Computed values

NaBiZr2O6 (R3) was studied in hybrid DFT (HSE06), where its calculated band gap equals 4.57 eV.
Within DFT-PBEsol, CaRhPtO6 (P312) is found to have a lowest optical-branch frequency at the BZ center (negative for an imaginary mode) of 154.0 cm^-1.
HfAu2Zn (P4/mmm) was studied in DFT-PBEsol, where its volume per atom equals 17.0 Å³/atom.
CaSrZnN2 (I4mm) was studied in DFT-PBEsol (remark: doubtful: two programs disagree under PBEsol), where its directional harmonic mean hole mass ⟨1/mh*⟩⁻¹ equals 0.738 m₀.
W2MoGeC4 (P3m1) (cell parameters taken from W2MoSiC4) was studied in DFT-PBEsol, where its density of states within about 0.2 eV of the Fermi energy equals 0.474 states/eV per atom.
Within DFT (r2SCAN), VBiO5 (C2/c) is found to have a static dielectric constant of 12.8.
IrNi5 (Cmmm) (-1.5% biaxial strain parallel to (010)) was studied in SevenNet-l3i5 (machine-learned potential) (remark: without LO-TO splitting), where its maximum zone-center phonon frequency (no LO-TO splitting) equals 280 cm^-1.
Within hybrid DFT (HSE06), AlGa2NAs2 (Imm2) is found to have a volume per atom of 18.1 Å³/atom.
AlScZr2 (P4mm) was studied in LAK (remark: doubtful: it includes the strain energy of another functional's geometry), where its formation enthalpy equals -0.21 eV/atom.
Within hybrid DFT (HSE06), In5GaP4Sb2 (C222) (ε = +1% along [010], all other strain components zero) is found to have a lowest optical-branch frequency at the BZ center (negative for an imaginary mode) of 49.78 cm^-1.
aluminium niobate (AlNbO4) (F-43m) was studied in DFT-PBEsol, where its volume per atom equals 23.7 Å³/atom.
Within DFT-PBEsol, NaAsTe2 (R3m) is found to have a lowest optical-branch frequency at the BZ center (negative for an imaginary mode) of 99.70 cm^-1.
W4Se3S3Te2 (P1) was studied in rVV10 (remark: doubtful: it relaxed to a cell whose proportions differ from the given one's by over 8%), where its me* equals 0.54 m₀.
Within DFT (r2SCAN), alpha-BaHfP2O8 (+0.75% [001] uniaxial strain) is found to have a maximum distance from P to its first-shell neighbors of 1.552 Å and a mean strain normal to the load axis of -0.188 %.
TaFeIrZn (F-43m) was studied in DFT (LDA), where its formation enthalpy equals -0.39 eV/atom.
chalcopyrite CdSnAs2 (I-42d) (-1% biaxial strain in the (100) plane) was studied in r²SCAN+rVV10, where its volume per atom equals 27.7 Å³/atom.
gallium(II) telluride (GaTe) (Fmm2) (cell parameters taken from AlTe) was studied in HSE06+D3(BJ), where its calculated band gap equals 1.17 eV. In experiments on unstrained GaTe (C2/m), the band gap is 1.65 eV (room-temperature photoluminescence peak).
Within hybrid DFT (HSE06), Al4SnAs2Se (I-42m) is found to have a highest Gamma-point phonon wavenumber of the calculated cell of 369.9 cm^-1.
NbRh3In2 (P4/mmm) was studied in DFT-PBEsol, where its K0 equals 191 GPa.
LaScS2 (R-3m) was studied in DFT (r2SCAN), where its basal-plane resistivity scaling figure of merit (ρ0λ) equals 13.88 10⁻¹⁶ Ω m² and its ρ0λ along c equals 11.72 10⁻¹⁶ Ω m².
Within DFT-PBEsol, Pt2SeS (Fmmm) is found to have a volume per atom of 19.8 Å³/atom.
Pd7Al (Fm-3m) was studied in PET-OMat-S (machine-learned potential) (remark: without LO-TO splitting), where its maximum zone-center phonon frequency (no LO-TO splitting) equals 231 cm^-1.
Within hybrid DFT (HSE06), ZrRh2Au (P4/mmm) (on the lattice of ZrRh2Cu) (remark: without LO-TO splitting) is found to have a maximum zone-center phonon frequency (no LO-TO splitting) of 243 cm^-1.
InAlSe2 (I4/mcm) was studied in DFT-PBEsol, where its volume per atom equals 24.8 Å³/atom.